Calculated properties

Calculations on Mn2BiCl (space group P4mm) with rev-vdW-DF2 yield a volume per atom of 23.1 Å^3/atom.

When Ag (Fm-3m) is measured, the volume is 17.05 Å³/atom (293 K, diffraction). With PBEsol, we obtain for body-centered cubic elemental silver a volume per atom of 16.7 Å^3/atom.

In the lab, Fe3Ga (Pm-3m) shows a volume of 12.45 Å³/atom (diffraction). Calculations on Fe3Ga (space group I4/mmm) with PET-OMat-S (machine-learned potential) (remark: not the ground state; doubtful: it relaxed to a cell whose proportions differ from the given one's by over 8%) yield a volume per atom of 12.2 Å^3/atom.

Calculations on orthorhombic Si$_7$C$_4$Ge$_3$ (space group Imm2) (+3% biaxial strain in the (001) plane) with MACE-MPA-0 (machine-learned potential) yield a volume per atom of 14.7 Å^3/atom.

With PBE+D3(BJ), we obtain for trigonal TiSn$_3$S$_4$Se$_4$ (space group P3m1) (-1% uniaxial strain along [0001]) a volume per atom of 22.9 Å^3/atom.

With GFN1-xTB (tight binding), we obtain for orthorhombic Ge$_3$Si$_5$ (space group Pmm2) (+1% biaxial strain in the (001) plane) a volume per atom of 23.0 Å^3/atom.

Calculations on orthorhombic TiNbAl$_4$ (space group Amm2) with PBE yield a volume per atom of 16.4 Å^3/atom.

With r2SCAN+rVV10, we obtain for orthorhombic BeBrCl (space group Pbam) a volume per atom of 24.2 Å^3/atom.

In the lab, unstrained TiBr4 (Pa-3) shows a volume of 35.67 Å³/atom (diffraction). With r2SCAN+D3(BJ), we obtain for monoclinic titanium tetrabromide (space group C2/c) (-2.4% biaxial strain in the (001) plane) a volume per atom of 28.1 Å^3/atom.

Calculations on orthorhombic WMoS$_4$ (space group Pmma) with rev-vdW-DF2 yield a volume per atom of 18.0 Å^3/atom.

In the lab, SnO2 (P42/mnm) shows a volume of 11.91 Å³/atom (diffraction). Calculations on fluorite-type stannic oxide with PW91 yield a volume per atom of 11.2 Å^3/atom.

Calculations on ZrTaVSi6 (space group P2) (-0.75% uniaxial strain along [010]) with r2SCAN yield a volume per atom of 14.4 Å^3/atom.